Computed values

Q: What does PET-OMat-S (machine-learned potential) give for Ag1 S3 [Im$\bar{3}$m]?
A: The volume per atom is 17.5 Å³/atom.

Task: estimate the PBEsol result for Cd1 Co1 O3 [P4/mmm] (at 8 GPa).
Answer: volume per atom 9.8 Å³/atom

Q: What does PBEsol give for Ag4 Bi2 Na1 [R$\bar{3}$m]?
A: The volume per atom is 22.7 Å³/atom.

Q: What does PET-MAD-S 1.6+D3(BJ) (machine-learned potential) give for As1 Ga1 In2 P2 [Imm2] ((001) plane strained biaxially by +0.75%)?
A: The volume per atom is 24.5 Å³/atom.

Task: estimate the PBEsol result for C1 N2 Zr3 [P$\bar{3}$m1] ((0001) plane strained biaxially by +1%).
Answer: volume per atom 12.3 Å³/atom

Task: estimate the r2SCAN result for Ge3Hf3N8 [P-6] (-1% biaxial strain in the (0001) plane).
Answer: volume per atom 14.4 Å³/atom

Task: estimate the r2SCAN result for C1 Cr1 Hf1 N1 [P3m1].
Answer: volume per atom 10.2 Å³/atom

Q: What does LDA give for Ag2 S1 [P4$_{3}$2$_{1}$2]?
A: The volume per atom is 18.8 Å³/atom.
As measured, Ag2 S1 (P21/c) has a volume of 18.93 Å³/atom (diffraction).

Q: What does MACE-MPA-0 (machine-learned potential) give for Fe2 Pt1 [P$\bar{3}$m1]?
A: The volume per atom is 13.7 Å³/atom.

Q: What does MACE-MPA-0 (machine-learned potential) give for Lu1 O8 Sc1 Ta2 [C2]?
A: The volume per atom is 11.7 Å³/atom.

Q: What does PBE give for w-AlN ((0001) plane strained biaxially by -0.75%)?
A: The volume per atom is 10.5 Å³/atom.
In the lab, unstrained AlN (P63mc) shows a volume of 10.43 Å³/atom (diffraction).

Task: estimate the PBE result for NbP [I41md].
Answer: volume per atom 16.0 Å³/atom